Calculated properties

According to DFT (PBEsol), Ba4Ni (#43) (-1% isotropic strain within the (001) plane) has a volume per atom of 47.3 Å³ per atom.
At the DFT (PBEsol) level, WTiSi2C4 (#156) (P3m1-ordered, unlike-pair fraction 20%) shows a volume per atom of 11.6 Å³ per atom.
According to DFT (r2SCAN), InZr3Bi5 (#191) has a volume per atom of 32.1 Å³ per atom.
At the HSE06+D3 level, C8H7SbO2 (#4) shows a volume per atom of 12.3 Å³ per atom.
At the r2SCAN-L level, TiAg (#221) shows a volume per atom of 17.7 Å³ per atom. In the lab, TiAg (P4/mmm) shows a volume of 17.17 Å³/atom (diffraction).
According to PET-OMat-S (machine-learned potential), Cu9In2Ge (#123) has a volume per atom of 13.8 Å³ per atom.
According to r2SCAN+D3(BJ)-ATM, C7H5F2NO (#4) has a volume per atom of 9.9 Å³ per atom. Experiment gives C7H5F2NO (P21) a volume of 10.34 Å³/atom (123 K, diffraction).
At the DFT (r2SCAN) level, TaNiGa (#189) (+2% isotropic strain within the (0001) plane) shows a volume per atom of 14.3 Å³ per atom.
At the DFT (r2SCAN) level, CaMoO3 (#140) shows a volume per atom of 11.9 Å³ per atom. Experiment gives CaMoO3 (Pnma) a volume of 11.84 Å³/atom (diffraction).
At the rVV10 level, C6HCl2N3O6 (#5) shows a volume per atom of 13.3 Å³ per atom.
According to DFT (PBEsol), lithium orthoantimonate (#218) has a volume per atom of 11.0 Å³ per atom. In the lab, Li3SbO4 (P2/c) shows a volume of 9.49 Å³/atom (293 K, diffraction).
At the HSE06+D3 level, GeIBr2 (#12) shows a volume per atom of 42.1 Å³ per atom.